DFT (PBEsol) predicts that AlBaGa3O8Sr (space group No. 143) (remark: doubtful) has a hole effective mass (harmonic mean over directions) of 1.984 mₑ.
PET-MAD-S 1.6+D3(BJ) (machine-learned potential) gives In2S3 (space group R-3c) (remark: without LO-TO splitting) a highest phonon wavenumber at q = 0 (without LO–TO splitting) of 353 cm-1. As measured, In2S3 (tetragonal defect spinel, I41/amd) has a highest zone-centre phonon of 367 cm⁻¹ (Raman scattering).
SevenNet-l3i5 (machine-learned potential) gives Na2MgZrS4 (space group P2/m) a heat of formation of -1.44 eV atom⁻¹.
DFT (PBEsol) predicts that CGePb2 (space group No. 160) has a mean atomic volume of 24.7 Å3/atom.
DFT-LDA gives CoGaMn2 (space group No. 99) a DOS within ~0.2 eV of EF of 1.042 states/eV per atom, a mean Fermi velocity ⟨vF⟩ of 1.646 10⁵ m/s, a near-EF spin polarization of 30.71 % and a largest on-site spin moment of 2.808 μ_B.
EAM (force field) predicts that Co3CuTa2 (space group No. 166) (under +6.75% shear between [0001] and [1-100]) has an elastic strain energy of 12.09 meV per atom and a shear component of the stress tensor of 4.400 GPa.
HSE06 hybrid DFT predicts that Ba2MgSr (space group No. 216) has a heat of formation of 0.05 eV atom⁻¹.
r2SCAN meta-GGA predicts that Pd2NiGe4 (space group R-3m) has a mean atomic volume of 16.4 Å3/atom.